NbGa2Al (I4/mmm) by r²SCAN -> magnetization M 0.00 μ_B/atom
PbIn2S4 (Pnma) by r2SCAN+rVV10 -> cell volume per atom 22.2 A^3/atom; vs experiment: volume = 22.13 Å³/atom (diffraction)
Ni3CdBiS2 (R-3m) by r²SCAN -> density ρ 7.97 g/cm^3, E_coh per atom 3.67 eV per atom, DOS at EF 0.351 per eV per atom
TlAuO3 (Pnma) by r²SCAN -> magnetization M 0.00 μ_B/atom